DFT results

Crystal, Space group, Functional, Result, measured
CaBi2Te4, "R-3m, no. 166", DFT-HSE06, calculated minimum vertical gap between the valence and conduction bands 1.24 eV, -
Zn2NiTa2O8, "C2/c, no. 15", DFT-HSE06, calculated minimum vertical gap between the valence and conduction bands 5.09 eV; calculated Eg (with SOC) 4.75 eV, -
Bi2MgTe4, R-3m, DFT-HSE06, calculated minimum vertical gap between the valence and conduction bands 1.36 eV; calculated Eg (with SOC) 0.37 eV, -
monoclinic palladium diselenide, -, DFT-HSE06, calculated minimum vertical gap between the valence and conduction bands 1.02 eV; mass per unit volume 6.90 g cm⁻³; energy above the lowest-energy combination of other phases 36 meV atom⁻¹, "PdSe2 (distorted pyrite-type orthorhombic, Pbca): density 6.77 g/cm³"
Ag3PS4, Pmn21, DFT-HSE06, calculated minimum vertical gap between the valence and conduction bands 2.21 eV; calculated Eg (with SOC) 2.20 eV; mass per unit volume 4.56 g cm⁻³; energy above the lowest-energy combination of other phases -30 meV atom⁻¹, "band gap 2.43 eV (powder, diffuse reflectance)"
BaSrO2, R-3m, HSEsol, calculated minimum vertical gap between the valence and conduction bands 3.85 eV; calculated Eg (with SOC) 3.78 eV; mass per unit volume 5.77 g cm⁻³; energy above the lowest-energy combination of other phases 22 meV atom⁻¹, -
Zn2VN3, "Cmc21, no. 36", DFT-HSE06, calculated minimum vertical gap between the valence and conduction bands 2.53 eV, "Zn2VN3 (alloy, P63mc): band gap 2.15 eV (film, optical transmittance edge)"
SiSe, Cmcm, DFT-HSE06, calculated minimum vertical gap between the valence and conduction bands 0.62 eV, -
Sb2OSe2, C2/m, HSE06+D3, calculated minimum vertical gap between the valence and conduction bands 1.31 eV; calculated Eg (with SOC) 1.19 eV; mass per unit volume 6.26 g cm⁻³; energy above the lowest-energy combination of other phases 8 meV atom⁻¹, -
Al4GeS7, "Pmn21, no. 31", r2SCANh, calculated minimum vertical gap between the valence and conduction bands 3.69 eV; mass per unit volume 2.35 g cm⁻³, -
α-strontium monoaluminate, -, DFT-HSE06, calculated minimum vertical gap between the valence and conduction bands 6.02 eV; mass per unit volume 3.55 g cm⁻³; energy above the lowest-energy combination of other phases -11 meV atom⁻¹, optical gap 6.5 eV (onset of fundamental absorption in VUV spectra)
BaAu2SiSe4, "I222, no. 23", DFT-HSE06, calculated minimum vertical gap between the valence and conduction bands 1.78 eV, -
thallium(I) tetrachlorogallate (TlGaCl4), "Pnma, no. 62", DFT-HSE06, calculated minimum vertical gap between the valence and conduction bands 5.48 eV, -
Cd2ZnSe3, "Cmc21, no. 36", DFT-HSE06, calculated minimum vertical gap between the valence and conduction bands 1.82 eV, "Cd2ZnSe3 (alloy, P63mc): band gap 1.99 eV (295 K, photoluminescence)"
tungstia (WO3), "P21/c, no. 14", DFT-HSE06, calculated minimum vertical gap between the valence and conduction bands 3.21 eV, "WO3 (monoclinic, P21/c): band gap 2.8 eV"
AgNpSe2, P21/c, DFT-HSE06, calculated minimum vertical gap between the valence and conduction bands 1.43 eV; calculated Eg (with SOC) 1.25 eV, -
Y2CSe, "P63/mmc, no. 194", DFT-HSE06, calculated minimum vertical gap between the valence and conduction bands 1.01 eV, -
SnP2S6, "R3, no. 146", DFT-HSE06, calculated minimum vertical gap between the valence and conduction bands 2.28 eV, -
GaGeSbO6, P42nm, r2SCAN+U, calculated minimum vertical gap between the valence and conduction bands 2.11 eV, -
GeSb2O5, "C2/c, no. 15", DFT-HSE06, calculated minimum vertical gap between the valence and conduction bands 3.97 eV; calculated Eg (with SOC) 3.74 eV; mass per unit volume 5.39 g cm⁻³; energy above the lowest-energy combination of other phases 48 meV atom⁻¹, -
CuC3N3H5SBr, "P21/c, no. 14", DFT-HSE06, calculated minimum vertical gap between the valence and conduction bands 3.67 eV; calculated Eg (with SOC) 3.62 eV, -
hexagonal barium metatitanate, -, DFT-HSE06, calculated minimum vertical gap between the valence and conduction bands 3.36 eV; mass per unit volume 5.92 g cm⁻³; energy above the lowest-energy combination of other phases 5 meV atom⁻¹, "density 5.806 g/cm³ (hexagonal); BaTiO3 (tetragonal, P4mm): smallest direct gap 3.05 eV (single crystal, 298 K, from k^2 extrapolation, optical absorption edge)"
Ge2SiAs3, "C2/m, no. 12", DFT-HSE06, calculated minimum vertical gap between the valence and conduction bands 1.45 eV, -
anti-bixbyite trimagnesium dinitride, -, HSE06+D3, calculated minimum vertical gap between the valence and conduction bands 3.00 eV; mass per unit volume 2.86 g cm⁻³; energy above the lowest-energy combination of other phases -399 meV atom⁻¹, "band gap 2.8 eV, density 2.705 g/cm³ (Mn2O3 type, X-ray)"